First-principles data

crystal  symmetry  case  functional  remark  result  experimental value
B2 CsBr  -  -  PBE+D3  -  B_0 15 GPa  bulk modulus 15.8 GPa (295 K, average of room-temperature measurements in Landolt-Börnstein)
monoclinic Ca3WO6 (calcium tungsten oxide)  P21/c, monoclinic  -  vdW-DF-cx  -  formation energy from the elements -2.97 eV per atom  formation enthalpy -2930 kJ/mol (298 K, thermochemical tables)
monoclinic LaPO4  -  -  vdW-DF2  -  formation energy from the elements -3.21 eV per atom  formation enthalpy -1912.5 kJ/mol (monoclinic, 298 K)
orthorhombic BaBr2  Pnma, orthorhombic  -  PET-OMATPES (a learned potential that was trained on r2SCAN), at its own relaxed structure and not DFT's  -  V/N 34.5 Å3/atom  volume 33.90 Å³/atom (diffraction)
tetragonal Cr5Ge3 (chromium germanide)  I4/mcm, tetragonal  -  r2SCAN+D3  -  Cr spin moment 2.94 μ_B  -
cubic Ba2EuSbO6  Fm-3m, cubic  -  HSEsol  -  theoretical direct gap E_g^dir 3.77 eV  -
monoclinic Cs2CO3  P21/c, monoclinic  -  PBE0  -  theoretical electronic band gap 5.52 eV  -
B2 MgAg  Pm-3m, cubic  -  optB88-vdW  -  isotropic modulus of rigidity 28.2 GPa; polycrystalline Young's modulus E 74.2 GPa; polycrystalline Poisson's ratio ν 0.317; elastic stiffness coefficient c11 85.0 GPa; elastic stiffness coefficient c12 58.8 GPa; elastic stiffness coefficient c13 58.8 GPa  C11 85 GPa, C12 56 GPa (B2, single crystal, 298 K)
orthorhombic CuSe3Br  Pmna, orthorhombic  -  r2SCAN+rVV10  -  formation energy from the elements -0.18 eV per atom  -
K3B6O10Br  R3m  -  RPBE  -  lattice constant a 10.314 Å; lattice constant c 9.284 Å  a = 10.115, c = 8.859 Å (293 K, diffraction)
ceria (CeO2)  -  at the r²SCAN equilibrium geometry  HSE06 hybrid DFT  -  theoretical direct gap E_g^dir 3.67 eV  smallest direct gap 3.27 eV (cubic fluorite, powder, UV-vis absorption)
tetragonal intermetallic ScCu2  I4/mmm, tetragonal  -  r2SCAN+D3  -  V/N 14.5 Å3/atom  -
K3Cu3Th2S7  Cmcm  on the r2SCAN structure  LC-ωPBE  -  theoretical direct gap E_g^dir 7.03 eV  optical gap 2.49 eV (at an unstated temperature, by optical spectroscopy)
Y-211 (BaY2CuO5)  -  -  revPBE+D3  in its own antiferromagnetic order  net spin moment 0.00 Bohr magnetons per atom  -
Na2In2GeSe6  Cc  -  rVV10  -  lattice constant a 12.917 Å; lattice parameter b 8.150 Å; lattice constant c 13.045 Å; β angle 109.37 deg  -
antifluorite Mg2Pb  -  -  PBE0  -  characteristic Debye temperature Θ 271 K  Debye temperature 274 K
orthorhombic Cr3C2  -  -  revTPSS  -  isotropic modulus of rigidity 191 GPa; polycrystalline Young's modulus E 483 GPa; polycrystalline Poisson's ratio ν 0.267; elastic stiffness coefficient c11 527 GPa; elastic stiffness coefficient c12 238 GPa; elastic stiffness coefficient c13 244 GPa  shear modulus 182 GPa (polycrystal, ultrasonic interferometry), Young's modulus 400 GPa, Poisson's ratio 0.28
perovskite YTiO3  Pnma  -  HSE06+D3  without LO-TO splitting  ω_max(Γ) 698 1/cm  highest zone-centre phonon 650 cm⁻¹ (single crystal, 80 K, polarized Raman scattering)
Zr5Ge3  P63/mcm  -  r2SCAN meta-GGA  -  V/N 19.9 Å3/atom  -
monoclinic Bi2O3  -  at the r²SCAN equilibrium geometry  LC-ωPBE  -  theoretical electronic band gap 8.07 eV  band gap 2.9 eV
triclinic WOF4  P-1, triclinic  -  B3LYP  it relaxed far from the starting structure  lattice constant a 6.182 Å; lattice parameter b 9.922 Å; lattice constant c 12.277 Å; lattice angle α 110.14 deg; β angle 91.19 deg; angle between the a and b axes 93.34 deg  -
cubic perovskite KMnF3  -  -  vdW-DF3-opt2  -  lattice constant a 4.180 Å  a = 4.182 Å (cubic perovskite, X-ray diffraction)
scheelite LiLuF4  -  -  vdW-DF-cx  -  V/N 11.7 Å3/atom  -
rocksalt SnTe  -  lattice parameters and atomic positions from r2SCAN+rVV10  HISS  -  theoretical direct gap E_g^dir 0.26 eV  band gap 0.3 eV (NaCl type)